* SnSe₂ (Ibam, orthorhombic), uniaxially strained by +0.5% along [100]: DFT-LDA calculated electronic band gap 0.42 eV; vs observed: unstrained SnSe2 (P-3m1): band gap = 1.03 eV
* TiTa₂CN₂ (P6̄m2, hexagonal): PET-OMat-S (machine-learned potential) (remark: without LO-TO splitting) highest phonon wavenumber at q = 0 (without LO–TO splitting) 651 cm-1
* Be₃HgO₄ (I4̄2m, tetragonal): r²SCAN+rVV10 K0 183 GPa
* Co₂SeS (P6̄m2, hexagonal): PET-OMat-S (machine-learned potential) K0 110 GPa
* RbAuSe (Cmcm, orthorhombic), strained +3% in shear between [001] and [010]: GGA-PBE relative permittivity εr (electronic contribution, averaged over directions) 4.425, direction-averaged n(0) 2.103
* weberite Na₂CuCrF₇: PBE+U formation energy per atom -2.73 eV per atom
* rock-salt InN (Fm3̄m, cubic): GGA-PBE cell volume per atom 13.3 Å3/atom; vs observed: InN (P63mc): volume = 15.39 Å³/atom (diffraction)
* Mn₃IrN (Pm3̄m, cubic): PET-OMat-S (machine-learned potential) formation energy per atom -0.28 eV per atom
* ZrWN2 (P-6m2): MS2 mean density of states in a window of roughly ±0.2 eV centred on EF 0.166 states/eV per atom, Fermi-surface average of vF 2.804 10⁵ m/s
* GaP (P6₃mc, hexagonal), lattice fixed to that of InP: GGA-PBE average distance from each atom to its closest neighbor 2.577 Å, average nearest-neighbor distance at the 4-coordinate Ga site 2.581 Å
* Mn₃Fe₂RuAs₃ (Amm2, orthorhombic), uniaxially strained by -0.8% along [100]: GGA-PBE cell volume per atom 13.7 Å3/atom
* GeS (R3m, rhombohedral), uniaxially strained by +2% along [0001]: GGA-PBEsol calculated minimum direct band gap 0.331 eV; vs observed: unstrained GeS (Pnma): smallest direct gap = 1.7 eV (single crystal, 20 K, photoreflectance)
* Ge₂C (P3m1, trigonal), lattice fixed to that of Si₂C: DFT-LDA mean density of states in a window of roughly ±0.4 eV centred on EF 0.129 states/eV per atom
* GeZrO₄ (R3̄m, rhombohedral), lattice fixed to that of HfZrO₄: r2SCAN meta-GGA average electron effective mass 0.57 m₀
* CuO (P63/mmc), at 2.5 GPa: GGA-PBEsol (remark: doubtful) mean density of states in a window of roughly ±0.4 eV centred on EF 0.918 states/eV per atom
* Ba₃Zr₂S₇ (I4/mmm, tetragonal): GGA-PBEsol calculated electronic band gap 0.37 eV; vs observed: Ba3Zr2S7 (P42/mnm): band gap = 1.28 eV (single crystal, 295 K, photoluminescence peak)
* BaSrCd₁₀ (P6/mmm, hexagonal): GGA-PBEsol mean density of states in a window of roughly ±0.4 eV centred on EF 0.411 states/eV per atom
* SbVBr8 (P2): SevenNet-l3i5+D3(BJ) (machine-learned potential) cell volume per atom 30.6 Å3/atom
* Mg₃Sc₃Tl₂ (Amm2, orthorhombic): DFT-LDA cell volume per atom 21.2 Å3/atom
* Ba₂FeWO₆ (I4/mmm, tetragonal): PBE+U formation energy per atom -2.68 eV per atom
* ZrTi₃Ge₄Si₄ (C2, monoclinic), ε = +1% along [001], all other strain components zero: GGA-PBE mean density of states in a window of roughly ±0.4 eV centred on EF 0.381 states/eV per atom, strain energy per atom 1.612 meV per atom, uniaxial stress (tension positive) 3.044 GPa
* Al₅P₂As₂Sb (Imm2, orthorhombic): r2SCAN meta-GGA cell volume per atom 23.1 Å3/atom
* Ga6TeSe2S3, sheet, +1.6% uniaxial strain along a shortest lattice vector, other dimensions held: r2SCAN meta-GGA average electron effective mass 0.20 m₀
* ZnSiSb₂ (P4/mmm, tetragonal): SevenNet-0 (machine-learned potential) (remark: doubtful: it relaxed to a cell whose proportions differ from the given one's by over 8%) formation energy per atom 0.33 eV per atom